GdPd (space group Cmcm) by PBE+D3 => volume 22.2 Å³ per atom [experimental value: volume = 22.41 Å³/atom (diffraction)]
L12 TaRh3 by optB86b-vdW => net spin moment 0.00 μ_B/atom
rubidium iron molybdate (RbFeMo2O8) (space group P-3m1) by optB86b-vdW => unit-cell edge length a 5.717 Å, lattice parameter c 7.354 Å [experimental value: a = 5.69, c = 7.48 Å]
C15 HfV2 (space group Fd-3m) by HSE06+D3 => formation energy -0.04 eV per atom
uranium nitride (UN) (space group Fm-3m) by LAK => formation energy -1.53 eV per atom [experimental value: formation enthalpy = -290.8 kJ/mol (298 K)]
zinc-blende AlAs (space group F-43m) by PBE => second-order elastic constant C33 104 GPa, second-order elastic constant C44 51.3 GPa, second-order elastic constant C66 51.3 GPa [experimental value: C44 = 59.5 GPa (zinc blende, 300 K)]
GdPdBi (space group F-43m) by r2SCAN0 => compression modulus 89 GPa
silver iodate (AgIO3) (space group Pca2_1) by r2SCAN => formation energy -0.35 eV per atom [experimental value: formation enthalpy = -41.8 kcal/mol]
zinc telluride (ZnTe) by PBE => calculated min. direct gap 1.04 eV [experimental value: band gap = 2.26 eV (298 K)]
EuVO4 (space group I41/amd) by PBE0 => formation energy -2.88 eV per atom
wulfenite (lead molybdate) (space group I4_1/a) by vdW-DF-cx => second-order elastic constant C33 95.4 GPa, second-order elastic constant C44 26.7 GPa, second-order elastic constant C66 41.5 GPa [experimental value: C33 = 95.2 GPa (single crystal, 293 K), C44 = 26.4 GPa (experiment of Gabrielyan 1975), C66 = 33.7 GPa (single crystal)]
CsLaP4O12 (space group P21) by PBE+D3 => volume 16.5 Å³ per atom [experimental value: volume = 16.23 Å³/atom (293 K, diffraction)]